We ran DFT-PBEsol on Al4CN2O in I-42m and found that its theoretical smallest direct gap is 2.396 eV.
When bcc argon in #229 is calculated with HSE06+D3, the theoretical smallest direct gap is 10.18 eV and the energy relative to the fcc structure is 3.76 meV/atom. When Ar (solid, Fm-3m) is measured, the band gap is 14.16 eV.
We ran r²SCAN+D3(BJ) on Zr2SnS6 in P-3m1 and found that its theoretical smallest direct gap is 1.888 eV.
When Al₂CuAgS₄ in #121 (biaxial ε∥ = +1%, (001) plane) is calculated with MS1, the theoretical smallest direct gap is 1.815 eV.
We ran PBE0-1/3 on H₄CdO₂F₂ in #12 and found that its theoretical smallest direct gap is 7.703 eV.
We ran LAK on BaHSI in #186 and found that its theoretical smallest direct gap is 4.260 eV.
When RuO4 in C2/c is calculated with BEEF-vdW, the theoretical smallest direct gap is 2.532 eV.
We ran DFT-HSE06 on Hf₄Y₃LaO₁₄ in #166 (biaxial ε∥ = -0.5%, (0001) plane) and found that its theoretical smallest direct gap is 5.221 eV, its energy relative to the unstrained cell is 0.839 meV/atom and its mean in-plane stress, positive in tension is -1.846 GPa.
When Pb₂SBr₂ in #166 is calculated with DFT (LDA), the theoretical smallest direct gap is 1.257 eV.
When hafnium trisulphide in #63 is calculated with HSE06+D3(BJ), the theoretical smallest direct gap is 1.771 eV. Experimentally, HfS3 (monoclinic ZrSe3-type, P21/m) has a smallest direct gap of 2.3 eV (nanostructure, UV-vis-NIR absorption).
When Al2W3O12 in Pbcn is calculated with DD-r²SCANH, the theoretical smallest direct gap is 7.988 eV.
When Zn₃Se₂S in #6 is calculated with DFT-HSE06, the theoretical smallest direct gap is 2.686 eV.